DFT results

[PBEsol] CuBaSeF [P4/nmm]: density = 6.320 g/cm³, mean distance to the nearest neighbour = 2.552 Å, lattice constant a = 4.168 Å, lattice constant c = 9.040 Å, mean distance from Ba to its 4 nearest neighbours = 2.603 Å; vs experiment: a = 4.239, c = 9.122 Å
[HSE06+D3] TiZrCl4Br4 [P2], 1:1 superlattice: density = 3.259 g/cm³, mean distance to the nearest neighbour = 2.408 Å, lattice constant a = 6.130 Å, lattice constant c = 6.413 Å, β of the conventional cell = 104.0 °, mean distance from Zr to its 6 nearest neighbours = 2.538 Å